First-principles data

Formula, Space group, Case, Method, Remark, Result, experimental value
Sc4In3N7 (scandium indium nitride), #12, +2% uniaxial strain along [010], PBE, -, lowest optical phonon at the zone centre (negative if imaginary) 130.2 cm⁻¹; mean electronic relative permittivity 9.643; long-wavelength refractive index (mean over directions) 3.105, -
Cr3Ir, Pm-3n, -0.8% uniaxial strain along [110], r2SCAN, -, "density of states within about 0.2 eV of the Fermi level 1.427 states/eV per atom; energy relative to the unstrained cell 0.677 meV/atom; uniaxial stress, positive in tension -2.312 GPa", -
Ba2HfTaO6, P4/mmm, -, PW91, doubtful: it includes the strain energy of another functional's geometry, formation energy -3.13 eV/atom, -
Ba-Ca compound BaCa3, #225, on the lattice of BaSr3, PBE+SOC, doubtful, density of states within about 0.2 eV of the Fermi level 1.782 states/eV per atom; mean Fermi velocity 2.528 10⁵ m/s, -
ScInN2 (scandium indium nitride), #166, -, MACE-MPA-0 (machine-learned potential), -, bulk modulus 158 GPa, -
TaNb3S8 (tantalum niobium sulfide), #10, +1.5% biaxial strain in the (001) plane, MACE-MPA-0 (machine-learned potential), doubtful: it relaxed to a cell whose proportions differ from the given one's by over 8%, volume 20.6 Å³/atom, -
In2PAs, #5, -, PET-MAD-S 1.6 (machine-learned potential), without LO-TO splitting, highest zone-center phonon 309 cm-1, -
PbAl2HfO6, I-42m, at 10 GPa, PET-MAD-S 1.6 (machine-learned potential), -, volume 9.9 Å³/atom, -
AgCdNiF6, P-31c, -, PBE+U, -, largest spin moment on one atom 1.840 μB, -
MgO (magnesium oxide), #225, +4.5% biaxial strain in the (111) plane, rigid-ion Morse (force field), -, "energy relative to the unstrained cell 36.95 meV/atom; mean in-plane stress, positive in tension 12.83 GPa", -
B2AlP2As, #156, -, PBE+D3, -, lowest optical phonon at the zone centre (negative if imaginary) 105.0 cm⁻¹, -
Hf2NbCN2, #44, -, PET-OMAD-S (machine-learned potential), without LO-TO splitting, highest zone-center phonon 641 cm-1, -
Ir-Ru compound IrRu, #123, -, PET-OMat-S (machine-learned potential), -, volume 14.1 Å³/atom, -
Sb2S3, -, "two-dimensional (2D) nanosheet, -2% uniaxial strain in its plane, at right angles to a shortest lattice vector", LDA, -, "energy relative to the unstrained cell 0.522 meV/atom; uniaxial stress, positive in tension -0.190 N/m", -
BiSb3Te6, #166, -, PET-OMat-S+D3(BJ) (machine-learned potential), -, bulk modulus 34 GPa, "BiSb3Te6 (alloy, R-3m): bulk modulus = 39 GPa (ultrasonic pulse-echo)"
Sc-Pt-Pd-Bi compound Sc2PtPdBi2, #160, -, PBE, -, volume 23.4 Å³/atom, -
cubic perovskite CaHfO3, #221, -, r2SCAN, doubtful, hole mass (harmonic mean over directions) 1.253 m_e, -
CoNiSi2 (cobalt nickel silicide), #123, on the lattice of CoPtSi2, PBE, -, density of states within about 0.2 eV of the Fermi level 0.642 states/eV per atom; mean Fermi velocity 3.731 10⁵ m/s; spin polarisation near the Fermi level -38.18 %; largest spin moment on one atom 0.487 μB, -
Ge5SiN8, #6, +2% biaxial strain in the (100) plane, PBEsol, -, volume 12.3 Å³/atom, -
Cr-In compound Cr2In, #139, +5.4% shear strain between [100] and [001], PET-MAD-S 1.6 (machine-learned potential), -, energy relative to the unstrained cell 6.662 meV/atom; shear stress 3.213 GPa, -
Zn3In2Si3N8, #6, -1.5% uniaxial strain along [100], LDA, -, hole mass (harmonic mean over directions) 0.819 m_e, -
Al2SeS, -, two-dimensional (2D) nanosheet, PET-OMAD-S (machine-learned potential), -, mean in-plane Young's modulus of the sheet 72.29 N/m, -
2H-AlN, -, at 12 GPa, HSEsol, -, calculated smallest direct gap 5.847 eV, AlN (P63mc) at ambient pressure: band gap = 6.1 eV (direct)
Pt2P (platinum phosphide), #129, -, PBE, -, density 14.75 g/cm³; mean distance to the nearest neighbour 2.319 Å; lattice constant a 3.966 Å; lattice constant c 6.029 Å; mean distance from the P site to its 9 nearest neighbours 2.649 Å, -